DFT results

At the vdW-DF-cx level, GeNi6Si2 (No. 174) shows a density of states N(E) averaged over approximately EF ± 0.2 eV of 0.342 states/eV per atom.

At the r2SCAN level, TaNbAsP (Imm2) (+0.75% biaxial strain in the (001) plane) (remark: doubtful: the average over energy may be far from the value at the Fermi level itself, and can even change the other way) shows a density of states N(E) averaged over approximately EF ± 0.2 eV of 0.153 states/eV per atom.

At the WC level, Fe3Rh (No. 166) shows a density of states N(E) averaged over approximately EF ± 0.2 eV of 0.925 states/eV per atom, a mean magnitude of the group velocity on the Fermi surface of 3.673 10⁵ m/s, a DOS spin polarization near EF of -1.49 % and a largest single-site spin moment (m_max) of 2.536 μB.

At the AM05 level, BiCu6In (No. 25) shows a density of states N(E) averaged over approximately EF ± 0.2 eV of 0.273 states/eV per atom.

In experiments on unstrained Ni (Fm-3m), the ordered moment is 0.62 μB (for Ni, neutron scattering). According to AM05, Ni (Fm-3m) (+2.4% biaxial strain in the (111) plane) has a density of states N(E) averaged over approximately EF ± 0.2 eV of 1.691 states/eV per atom, a mean magnitude of the group velocity on the Fermi surface of 2.837 10⁵ m/s, a DOS spin polarization near EF of -79.32 %, a largest single-site spin moment (m_max) of 0.672 μB and a strain energy per atom of 17.26 meV atom⁻¹.

At the LAK level, CsCl-type AuMg (at a pressure of 12 GPa) shows a density of states N(E) averaged over approximately EF ± 0.2 eV of 0.240 states/eV per atom and a mean magnitude of the group velocity on the Fermi surface of 14.04 10⁵ m/s.

At the revPBE level, CaMoO3 (No. 63) shows a density of states N(E) averaged over approximately EF ± 0.2 eV of 0.445 states/eV per atom.

According to rev-vdW-DF2, O2PbSnTe (No. 107) has a density of states N(E) averaged over approximately EF ± 0.2 eV of 0.300 states/eV per atom.